First-principles data

PBE+D4 gives the (110) surface of zinc-blende CdSe in F$\bar{4}$3m, No. 216 (8.7 Å thick layer) a CBM depth below vacuum of 4.35 eV. In experiments on CdSe (hexagonal, P63mc), the electron affinity is 4.95 eV.
PBE0@PBE gives the (110) surface of SnHfO$_{4}$ in I4$_{1}$md, No. 109 (4.8 Å thick layer) a CBM depth below vacuum of 4.57 eV.
PBE0@PBE predicts that a sheet of monoclinic As2Se3 in P21/c (3 layers) has a CBM depth below vacuum of 3.28 eV.
DFT (r2SCAN) predicts that the (010) surface of MgSnO$_{2}$ in P2$_{1}$/m, No. 11 (5.3 Å thick layer) has a CBM depth below vacuum of 2.94 eV.
DFT (PBE) predicts that the (11$\bar{2}$0) surface of PbCdTe$_{2}$ in R$\bar{3}$m, No. 166 (8.8 Å thick layer) has a CBM depth below vacuum of 4.14 eV.
PBE+D3(BJ) gives the (001) surface of rutile GeO2 in P42/mnm (7.3 Å film) a CBM depth below vacuum of 6.60 eV.
DFT (r2SCAN) gives the (11$\bar{2}$0) surface of ordered HgS$_{0.5}$Te$_{0.5}$ in R3m, No. 160 (4.4 Å thick layer) a CBM depth below vacuum of 3.94 eV.
PBE0@PBE predicts that the (10$\bar{1}$0) surface of wurtzite GaAs (6.9 Å thick layer) has a CBM depth below vacuum of 3.30 eV. When GaAs (cubic, F-43m) is measured, the electron affinity is 4.07 eV.
HSE06@PBE predicts that an ultrathin sheet of Sb$_{2}$S$_{3}$ in Pnma, No. 62 (1-layer) has a CBM depth below vacuum of 3.96 eV.
revPBE+D3 gives an ultrathin sheet of α-SnO in P4/nmm, No. 129 (1-layer) a CBM depth below vacuum of 2.00 eV. As measured, SnO (P4/nmm) has an electron affinity of 3.8 eV (printed film about 4 nm thick, UPS).
PBE+D3(BJ) predicts that a (100) film of SiO2 (about 8 Å thick) has a CBM depth below vacuum of 4.01 eV.
DFT (r2SCAN) gives the (110) surface of zinc-blende ZnSe in F$\bar{4}$3m, No. 216 (12.2 Å thick layer) a CBM depth below vacuum of 3.87 eV. As measured, it has an electron affinity of 4.12 eV ((110) face, photoemission ionisation energy minus band gap).